DFT results

r2SCAN+D3(BJ) run on WMoS₃Se in Cm, monoclinic, sheet, 1-layer slab (remark: doubtful) finished: harmonic mean of the directional hole effective masses = 0.489 mₑ
DFT-PBEsol run on Sn₄S₄SeTe₃ in R3m, rhombohedral, neutral sulfur-site vacancy (V_S) (site 1 of 2), 24-atom supercell, elemental reference states finished: E_f = 1.37 eV
WC run on B27 TiSi finished: D(E) averaged from about 0.4 eV below to about 0.4 eV above E_F = 0.425 states/eV per atom
DFT-PBE run on (010) ordered PtGe₀.₅Si₀.₅ surface in P2₁/m, monoclinic, 3.7 Å thin film finished: work function Φ = 4.86 eV
PBE+D3(BJ) run on (101) Bi₂O₂S surface in I4/mmm, tetragonal, 10.9 Å thin film finished: ionization potential = 4.71 eV
HSE06@PBE run on 4H-SnS₂, sheet, 2 ML finished: calculated smallest direct gap = 2.471 eV; vs experimental value: bulk SnS2 (P-3m1): smallest direct gap = 2.88 eV (optical measurement)
GFN1-xTB (tight binding) run on SnGe₃Si₈ in Cm, monoclinic finished: compression modulus = 78 GPa
SevenNet-l3i5 (machine-learned potential) run on ordered Zr₀.₇₅Ti₀.₂₅O₂ in I4̄2m, tetragonal, neutral interstitial zirconium (Zrᵢ), 24-atom supercell, elemental reference states finished: E_f = 1.74 eV
DFT-r2SCAN run on TiSnS₄, sheet finished: conduction band minimum below the vacuum level = 6.33 eV
PET-OMAD-S (machine-learned potential) run on Pd₂Si in P31m, trigonal, germanium incorporated on the silicon sublattice (Ge_Si) (site 2 of 2), substituted fraction x = 1/9 finished: energy of substitution = 0.75 eV
PBEsol+D3 run on BeCd4Se2Te3 in Cm, (010) surface, 4.3 Å film (remark: doubtful: it includes the strain energy of another functional's geometry) finished: surface formation energy = 0.47 J/m²
DFT (LDA) run on (010) LiSrSb surface in Pnma, orthorhombic, 4.7 Å thin film finished: surface formation energy = 0.75 J/m²
rev-vdW-DF2 run on HfSnS4 in P-3m1, Bi substituting for Hf, 1 in 4 finished: energy of substitution = 5.00 eV
GFN1-xTB (tight binding) run on ordered AlAs₀.₇₅P₀.₂₅ in Pm3̄m, cubic finished: speed of sound (shear waves, polycrystal) = 2.856 km s⁻¹, Debye temperature (elastic) = 373.5 K
rev-vdW-DF2 run on TaMoSe₄ in Cm, monoclinic finished: formation energy per atom = -0.74 eV atom⁻¹
DFT-PBE run on Ti₃VSi₂Ge₂ in Pmmm, orthorhombic, tin incorporated on the germanium sublattice (Sn_Ge), substituted fraction x = 1/8 finished: D(E) averaged from about 0.4 eV below to about 0.4 eV above E_F = 0.700 states/eV per atom